Computed values

* CoZn<sub>6</sub>Pd (P4/mmm), P = 10 GPa: DFT (r2SCAN) calculated E<sub>g</sub> 0.0 eV
* ordered Si<sub>2.5</sub>Ge<sub>1.5</sub>C (Cm), P = 9 GPa: DFT (r2SCAN) DOS within ~0.2 eV of E<sub>F</sub> 0.062 states/eV per atom
* ScCoGa5 (P4/mmm): DFT (r2SCAN) DOS within ~0.2 eV of E<sub>F</sub> 0.269 states/eV per atom
* Co<sub>3</sub>Cu<sub>2</sub>Ni (C2/m): DFT-PBEsol crystal density 9.309 g/cm³, ⟨d<sub>NN</sub>⟩ 2.453 angstrom, lattice parameter along the a axis 8.337 angstrom, length of lattice vector b 2.464 angstrom, c 6.998 angstrom, conventional unit-cell parameter β 115.9 deg
* Mg<sub>6</sub>Te<sub>5</sub>Se (C2/m): DFT (r2SCAN) (remark: doubtful) average electron effective mass 0.24 mₑ
* BiI (Pm-3m): PET-OMat-S (machine-learned potential) (remark: doubtful: it includes the strain energy of another functional's geometry) relative total energy (C2/m phase taken as zero) 564.2 meV atom⁻¹
* Ni<sub>5</sub>Si (Cmmm), +1.6% equibiaxial strain in (001), other strain components zero: DFT (r2SCAN) DOS within ~0.2 eV of E<sub>F</sub> 0.826 states/eV per atom, spin polarization near the Fermi level -52.45 %, largest single-site spin moment (m<sub>max</sub>) 0.434 μ_B
* TaNiAgAl (F-43m): vdW-DF3-opt1 average volume per atom 15 A^3/atom
* VO (P-62m), in the TiO lattice: LAK total magnetic moment per atom 0.6 μB/atom
* HfZr<sub>2</sub>Pt<sub>4</sub>Bi<sub>4</sub> (Ama2): DFT-PBEsol calculated E<sub>g</sub> 0.3 eV
* Co<sub>5</sub>Al<sub>6</sub> (Immm), uniaxial strain ε = +0.8% along [100]: PET-OMat-S (machine-learned potential) energy relative to the unstrained structure 0.682 meV atom⁻¹, uniaxial normal stress (compression negative) 2.170 GPa
* C10H12N2O8S2 (P-1): rVV10 formation enthalpy -0.5 eV/atom
* Al2PAs (R3m): SevenNet-0 (machine-learned potential) ΔE relative to the I-42d configuration 2.685 meV atom⁻¹
* Pb4Sn2STe5 (P3m1): DFT-PBEsol C33 67.42 GPa, C44 45.78 GPa, ν (Hill average) 0.255, isotropic aggregate V<sub>P</sub> 3.304 km s⁻¹, speed of sound (shear waves, polycrystal) 1.895 km s⁻¹, θ<sub>D</sub> from elastic constants 199.0 K
* UFeS3 (Cmcm, #63), uniaxially strained by +0.8% along [001]: DFT-PBEsol DOS within ~0.2 eV of E<sub>F</sub> 1.349 states/eV per atom, spin polarization near the Fermi level 87.70 %, largest single-site spin moment (m<sub>max</sub>) 1.635 μ_B, energy relative to the unstrained structure 0.435 meV atom⁻¹, uniaxial normal stress (compression negative) 0.924 GPa
* Mn<sub>2</sub>Co<sub>5</sub>Pt (P4mm), ε<sub>biax</sub> = +2% in the (110) plane: DFT-PBEsol calculated E<sub>g</sub> 0.0 eV
* Fe<sub>5</sub>Co<sub>6</sub>In (Immm): DFT (r2SCAN) formation enthalpy -0.2 eV/atom
* CoV<sub>3</sub>P<sub>4</sub> (Pm): PET-OMat-S (machine-learned potential) formation enthalpy -0.7 eV/atom
* C<sub>6</sub>H<sub>8</sub>O<sub>2</sub> (C2/c), P = 8 GPa: r2SCAN+D3(BJ) average volume per atom 7 A^3/atom [expt.: C6H8O2 (C2/c) at ambient pressure: volume = 9.31 Å³/atom (150 K, diffraction)]
* CH<sub>8</sub>N<sub>4</sub>O<sub>4</sub>Se (P-1), in the CH<sub>8</sub>N<sub>4</sub>O<sub>4</sub>S lattice: HSE06+BSE E<sub>b</sub>^exc of the direct-exciton ground state 2.375 eV, energy of the first bright exciton 5.085 eV, BSE refractive index at 589 nm 1.711
* V<sub>2</sub>CoNi<sub>2</sub>Si<sub>4</sub> (P3m1): DFT-PBEsol total magnetic moment per atom 0.2 μB/atom
* Sr2CaNAs (Imma): DFT (r2SCAN) average electron effective mass 0.21 mₑ
* PbHg<sub>3</sub>Te<sub>4</sub> (P-43m): DFT-PBEsol (remark: doubtful: the gap is so narrow that the bands may be crossed or inverted) calculated E<sub>g</sub> 0.0 eV
* ordered PbS<sub>0.4</sub>Se<sub>0.2</sub>Te<sub>0.4</sub> (I4mm): GW (G0W0@r2SCAN) (remark: doubtful) strong-absorption onset (α = 10 μm⁻¹) 1.522 eV
* K<sub>2</sub>PdHg<sub>2</sub>Cl<sub>8</sub> (C2/m): hybrid DFT (HSE06) calculated E<sub>g</sub> 3.5 eV
* ordered MoTaS<sub>1.5</sub>Te<sub>2.5</sub> (P3m1), in the Mo<sub>2</sub>V<sub>2</sub>S<sub>3</sub>Te<sub>5</sub> lattice: r2SCAN+rVV10 total magnetic moment per atom 0.1 μB/atom
* AgPt<sub>4</sub>Zn<sub>3</sub> (I4/mmm), in the MgPt<sub>4</sub>Zn<sub>3</sub> lattice: SCAN DOS within ~0.2 eV of E<sub>F</sub> 0.247 states/eV per atom
* MnFeGe (P6<sub>3</sub>/mmc): DFT-PBEsol average volume per atom 12 A^3/atom
* Bi3Se4 (R-3m), -2% uniaxial strain along [0001]: DFT (LDA) DOS within ~0.2 eV of E<sub>F</sub> 0.382 states/eV per atom
* Ti<sub>5</sub>C<sub>2</sub>N<sub>3</sub> (Immm), ε<sub>biax</sub> = +1.5% in the (001) plane: SevenNet-0 (machine-learned potential) energy relative to the unstrained structure 7.095 meV atom⁻¹, average of the two in-plane principal stresses (tension taken as positive) 7.571 GPa
* Ti<sub>2</sub>W<sub>2</sub>Cu<sub>3</sub> (P3m1), in the Ta<sub>2</sub>Ti<sub>2</sub>Cu<sub>3</sub> lattice: DFT (r2SCAN) calculated E<sub>g</sub> 0.0 eV
* Cu<sub>2</sub>CdSiSe<sub>3</sub>Te (Cm): MS2 hole effective mass (harmonic mean over directions) 0.259 mₑ